First-principles data

formula & symmetry & system & method & remark & v$_{L}$ (polycrystal) [km s⁻¹] & v$_{t}$ (polycrystal) [km s⁻¹] & θ$_{D}$^el [K] & measured \\
\hline
intermetallic Zr$_{3}$Al & Pm$\bar{3}$n, no. 223 & constrained to the Nb$_{3}$Al lattice & DFT (r2SCAN) & - & 6.426 & 3.226 & 415.5 & - \\
simple cubic Bi & Pm-3m & - & SevenNet-0 (machine-learned potential) & - & 2.674 & 1.443 & 146.2 & Bi (R-3m): longitudinal speed of sound 2.18 km/s (polycrystal, 293 K), transverse speed of sound 1.1 km/s (polycrystal, 293 K); Bi (rhombohedral, R-3m): Debye temperature 120.4 K (calorimetric, low-temperature limit (0 K)) \\
cubic SnCsCl$_{3}$ & - & - & PET-OMat-S (machine-learned potential) & - & 3.222 & 1.673 & 169.1 & - \\
yttrium iron oxide (YFeO$_{3}$) & Pm$\bar{3}$m, no. 221 & - & SevenNet-0 (machine-learned potential) & - & 7.067 & 3.726 & 545.7 & YFeO3 (Pnma): longitudinal speed of sound 6.9 km/s (single crystal), transverse speed of sound 4.1 km/s (single crystal, 298 K) \\
calcium germanide (CaGe$_{2}$) & I4/mmm, no. 139 & - & DFT-PBEsol & - & 4.141 & 2.042 & 246.2 & - \\
MnCo2Ga & Fm-3m & on the lattice of MnCo2Sb & DFT (r2SCAN) & doubtful & 3.976 & 2.607 & 358.7 & unstrained MnCo2Ga (L21 full Heusler, Fm-3m): Debye temperature 360 K (single crystal, calorimetric, specific heat) \\
L12 LaSn3 & Pm-3m & - & PET-MAD-S 1.6 (machine-learned potential) & - & 3.156 & 1.651 & 182.8 & Debye temperature 205 K (calorimetric, experimental value quoted from Bucher et al.) \\
zincblende TiC & F$\bar{4}$3m, no. 216 & - & GFN1-xTB (tight binding) & - & 7.583 & 3.159 & 465.1 & TiC (Fm-3m): longitudinal speed of sound 10.03 km/s (298 K), transverse speed of sound 6.1 km/s (ceramic, 96% dense, pulse-echo ultrasonic), Debye temperature 845 K (calorimetric, per gram-atom basis, average or preferred value, low-temperature heat capacity) \\
zincblende Si$_{0.5}$Ge$_{0.5}$ & F$\bar{4}$3m, no. 216 & - & DFT-PBE & - & 6.264 & 3.824 & 448.0 & - \\
B2 AuY & Pm$\bar{3}$m, no. 221 & - & CHGNet 0.3.0 (machine-learned potential) & - & 2.939 & 0.868 & 102.7 & - \\
intermetallic CuAu$_{3}$ & Pm$\bar{3}$m, no. 221 & - & SevenNet-l3i5 (machine-learned potential) & - & 3.198 & 1.194 & 158.0 & - \\
BaTaO3 & Pm-3m & - & MACE-MPA-0 (machine-learned potential) & - & 5.480 & 2.894 & 398.4 & - \\
intermetallic AuInAl & F$\bar{4}$3m, no. 216 & - & SevenNet-0 (machine-learned potential) & - & 3.209 & 1.033 & 125.4 & - \\
rocksalt YAs & Fm$\bar{3}$m, no. 225 & - & MACE-MPA-0 (machine-learned potential) & - & 5.121 & 3.030 & 342.0 & - \\
ordered Zn$_{0.5}$Cd$_{0.5}$Sc$_{2}$O$_{4}$ & F$\bar{4}$3m, no. 216 & - & MACE-MPA-0 (machine-learned potential) & - & 7.005 & 3.587 & 511.8 & - \\
intermetallic ZrNi$_{3}$ & Pm$\bar{3}$m, no. 221 & - & r2SCAN+rVV10 & - & 5.670 & 2.795 & 400.0 & - \\
ordered Sn$_{0.5}$Ge$_{0.5}$Si$_{2}$N$_{4}$ & Pm, no. 6 & - & GFN1-xTB (tight binding) & - & 7.415 & 3.963 & 579.1 & - \\
Sc$_{3}$BSn & Pm$\bar{3}$m, no. 221 & - & PET-OMat-S (machine-learned potential) & - & 6.438 & 3.979 & 479.8 & - \\
Ge & Ia-3 & - & DFT-PBEsol & - & 4.530 & 2.598 & 311.6 & Ge (Fd-3m): longitudinal speed of sound 5.41 km/s, transverse speed of sound 3.26 km/s; Ge (diamond structure, Fd-3m): Debye temperature 370 K (approximate value) \\
B1 PbS & - & - & DFT-PBE & - & 3.569 & 2.033 & 224.2 & longitudinal speed of sound 4080 m/s (cubic, 298 K), transverse speed of sound 1910 m/s (NaCl type), Debye temperature 228 K \\
Ti$_{4}$C$_{3}$N & Pm$\bar{3}$m, no. 221 & - & MACE-MPA-0 (machine-learned potential) & - & 10.66 & 6.475 & 988.1 & - \\
LiGa & Fd-3m & - & PET-MAD-S 1.6 (machine-learned potential) & - & 4.809 & 2.988 & 399.8 & - \\
Ba2TiSnO6 & Fm-3m & - & MACE-MPA-0 (machine-learned potential) & - & 6.425 & 3.783 & 520.8 & - \\
barium lead tin oxide (Ba$_{2}$PbSnO$_{6}$) & Fm$\bar{3}$m, no. 225 & - & DFT-PBE & doubtful & 5.333 & 3.139 & 414.6 & - \\